Computed values

- VTi2HfS8 (No. 47), -2% biaxial strain in the (100) plane: SevenNet-0 (machine-learned potential) V/N 19.8 Å³ per atom
- β-trisilicon tetranitride, started as P63/m: CHGNet 0.3.0 (machine-learned potential) V/N 10.6 Å³ per atom [lab value: volume = 10.40 Å³/atom (295 K, diffraction)]
- alpha-cristobalite silicon dioxide (No. 92): rigid-ion Morse (force field) V/N 13.3 Å³ per atom [lab value: volume = 14.36 Å³/atom (301 K, diffraction)]
- β-ZnPd (No. 123), -1% uniaxial strain along [100]: MACE-MPA-0 (machine-learned potential) V/N 14.4 Å³ per atom [lab value: unstrained ZnPd (P4/mmm): volume = 14.06 Å³/atom (diffraction)]